tetragonal Cd3Ga2Te2O12 (I41/acd)
functional: DFT-HSE06
computed band gap Eg: 2.92 eV

kesterite-type Cu2ZnSiTe4
functional: HSE06 with spin-orbit coupling
computed band gap Eg: 1.05 eV
experimental value: Cu2ZnSiTe4 (stannite, I-42m): band gap 1.47 eV (300 K, direct)

monoclinic TaAsO4 (P21/c)
functional: DD-r²SCANH with spin-orbit coupling
computed band gap Eg: 5.17 eV

trigonal Ni(IO3)2 (nickel(II) iodate) (P3)
functional: r²SCAN+U
computed band gap Eg: 3.48 eV

monoclinic BiB3O6 (BiBO) (C2)
functional: DFT-HSE06
computed band gap Eg: 5.19 eV
experimental value: band gap 4.55 eV (single crystal)

monoclinic ordered Zr0.5Ti0.5O2 (C2/c)
functional: DFT-HSE06
computed band gap Eg: 4.74 eV
experimental value: Zr0.5Ti0.5O2 (alloy, Pbcn): band gap 3.65 eV (diffuse reflectance at room temperature)

tetragonal Cs2PtO2 (I4/mmm)
functional: r²SCAN+rVV10
computed band gap Eg: 1.60 eV

hexagonal HfN (hafnium mononitride) (P63/mmc)
functional: r²SCAN+rVV10
computed band gap Eg: 0.00 eV
experimental value: HfN (Fm-3m): band gap 0 eV (a metal, no gap)

La2MgTiO6 (P21/c)
functional: DFT-HSE06
computed band gap Eg: 4.94 eV

monoclinic GdBi17Te17Se18S (Cm)
functional: DFT-HSE06
computed band gap Eg: 0.59 eV

rhombohedral CaMgS2 (R-3m)
functional: DD-RSH-CAM
computed band gap Eg: 4.50 eV

rhombohedral SrSi2S5 (R-3c)
functional: DFT-HSE06
computed band gap Eg: 3.79 eV

KBaVO4 (Pnma)
functional: GW (G0W0@r²SCAN)
computed band gap Eg: 6.68 eV

monoclinic GeSi6 (C2)
functional: HSEsol
computed band gap Eg: 1.53 eV

hcp xenon (P63/mmc)
functional: DFT-HSE06
computed band gap Eg: 7.38 eV
experimental value: Xe (solid): band gap 9.3 eV (solid, at zero pressure)

orthorhombic Sb2SiO5 (Cmc21)
functional: DFT-HSE06
computed band gap Eg: 4.28 eV

orthorhombic TlSr2AlO5 (Ima2)
functional: DFT-HSE06
computed band gap Eg: 0.95 eV

RbKCu2Se2 (P-3m1)
functional: DFT-HSE06
computed band gap Eg: 1.27 eV

Bi6CuZr6S19Cl5 (Pmn21)
functional: DFT-HSE06
computed band gap Eg: 1.73 eV

triclinic Ba5Ru9O28 (P1)
functional: DFT-r2SCAN
computed band gap Eg: 0.57 eV

monoclinic P2O3 (diphosphorus trioxide) (P21)
functional: HSE06+D3
computed band gap Eg: 1.83 eV

Tl2ThF6 (P-62m)
functional: DFT-HSE06
computed band gap Eg: 4.71 eV

trigonal MgGeO3 (magnesium metagermanate) (P-31c)
functional: DFT-r2SCAN
computed band gap Eg: 4.68 eV
experimental value: MgGeO3 (Pbca): optical gap 5.68 eV (polycrystal, 295 K, diffuse reflectance)

Sr14Ti15SnO45 (P4), no spin
functional: DFT-HSE06
computed band gap Eg: 2.72 eV